Simulation summary

Calculations on anticotunnite Li2O (-3% (100) biaxial strain) with AM05 yield a calculated smallest direct gap of 6.294 eV. Calculations on C2N2S (Cmce) with PBEsol0 yield a calculated smallest direct gap of 5.859 eV and a median energy of the optical transitions of 9.793 eV. With B3LYP, we obtain for inverse spinel Mg2O4Ti (Imma) a calculated smallest direct gap of 4.557 eV. With DFT-HSE06, we obtain for Ag4Al3GaTe8 (Cm) (-4.5% uniaxial strain along [001], other dimensions held) (remark: doubtful) a calculated smallest direct gap of 0.536 eV. In the lab, SrHfO3 (Pnma) shows a band gap of 6.1 eV (film, spectroscopic ellipsometry). With rSCAN, we obtain for SrHfO3 (I4/mcm) (on the lattice of SrTiO3) a calculated smallest direct gap of 4.994 eV. With AK13, we obtain for Ti3PtS8 (R-3m) (+3% biaxial strain in the (0001) plane) a calculated smallest direct gap of 0.891 eV. Calculations on HgPbSSe (P2/m) with DFT-HSE06 yield a calculated smallest direct gap of 2.159 eV. Calculations on Cd3S4Sn (Pm) with DFT-HSE06 yield a calculated smallest direct gap of 2.216 eV and a median energy of the optical transitions of 5.964 eV. Calculations on monoclinic AgCNS (sheared by +4.5% between the [100] and [010] axes) with MS0 yield a calculated smallest direct gap of 2.872 eV. With DFT-r2SCAN, we obtain for ordered Mg0.25Zn0.75Se0.75Te0.25 (Amm2) a calculated smallest direct gap of 1.728 eV. With DFT-HSE06, we obtain for S3SnTh (P21/m) a calculated smallest direct gap of 1.617 eV. Calculations on S2Se2Te3Zn7 (R3m) with PBEsol+D3(BJ) yield a calculated smallest direct gap of 0.475 eV. Calculations on ordered Mg0.2Zn0.8Se0.2Te0.8 (R3m) with GW (G0W0@r2SCAN) yield a calculated smallest direct gap of 1.894 eV. Calculations on SbSe2 (C2/m) (+2% biaxial strain in the (001) plane) with HSE06+D3 yield a calculated smallest direct gap of 1.273 eV, an energy relative to the unstrained cell of 5.987 meV/atom and a mean in-plane stress, positive in tension of 1.748 GPa. Calculations on AgC2N3 (Pnma) (+1.2% (100) biaxial strain) with DFT-HSE06 yield a calculated smallest direct gap of 5.064 eV. With DFT-HSE06, we obtain for MoPt2Se5Te (Cm) (+1.5% uniaxial deformation along [010]) a calculated smallest direct gap of 0.472 eV.